Simulation summary

compound, symmetry, case, theory, remark, net spin moment [μB per atom], experiment
La2 Mn1 O6 Ru1, "Fm-3m, #225", -, WC, -, 0.40, -
MnP-type FeAs, "Pnma, #62", +1.2% biaxial strain parallel to (010), LDA, -, 0.00, -
Al1 Fe3 H1, "Pm-3m, #221", -2.4% [110] uniaxial strain, PBEsol, -, 1.22, -
Cu1 Ga1 N2 Rb1, "P-4m2, #115", in the unit cell of RbCuAlN2, PBE, -, 0.18, -
Mo1 Te4 Ti1, "P4/mmm, #123", -, vdW-DF-cx, -, 0.36, -
Mn2 Ni1 Se4, "Fd-3m, #227", +1.5% [001] uniaxial strain, PBE, doubtful, 0.84, -
double perovskite La2CrFeO6, "R-3, #148", -1.5% [1-100] uniaxial strain, PBEsol, -, 0.20, -
Au1 Hg1 Ni6, "P-6m2, #187", +1.5% biaxial strain parallel to (11-20), PBEsol, -, 0.30, -
Mo1 O8 Ta1 V2, "Cmmm, #65", "-2.25% [100] uniaxial strain, lateral dimensions fixed", PBE, -, 0.39, -
Cr3 Ga1 P1, "Pm-3m, #221", -, HSE06, -, 1.85, -
Cr1 Ge3 La1, "P63/mmc, #194", (0001)-layered antiferromagnetic order, PBE, -, 0.00, "Cr1 Ge3 La1 (hexagonal, P63/mmc): saturation moment per atom = 0.25 μB"
Cd1 Fe1 O1 S1, "R3m, #160", -, LDA, -, 0.95, -
Mn2 P2 S3 Te3, -, "2D slab, +2% equibiaxial in-plane strain", PW91, -, 0.89, -
Ca1 O2 Ru1 S1, "P4/mmm, #123", in the unit cell of SrRuO2S, r2SCAN, doubtful, 0.20, -
K1 La1 Nb1 O6 Ru1, "F-43m, #216", -, PBEsol, -, 0.06, -
BeMnPCl, Cm, -, rev-vdW-DF2, -, 0.00, -
cubic LaCoO3, Pm-3m, -, LDA, doubtful: the result may owe much to the strain of another method's geometry, 0.31, LaCoO3 (phase not stated): saturation moment per atom = 0.14 μB (epitaxial film under tensile strain)
B2 Fe1 Rh5 Sc2, "P4/mbm, #127", -, PBE, -, 0.43, "saturation moment per atom = 0.33 μB (ordered Ti3Co5B2 type, maximum measured value)"
O8 Ti3 V1, "P-4m2, #115", under 5 GPa, RPBE, -, 0.08, -
Sr2FeVO6, P4/mmm, -, PBEsol, -, 0.30, -
MnCu3, Cmmm, -0.75% uniaxial strain along [010], PBEsol, not the ground state, 0.88, -
B1 NdS, -, -, LDA, -, 1.89, -
Na2MgV2O7, P-421m, -, r2SCAN, -, 0.00, -
HfTaVTe6, P3m1, -, PBE+D3(BJ), -, 0.14, -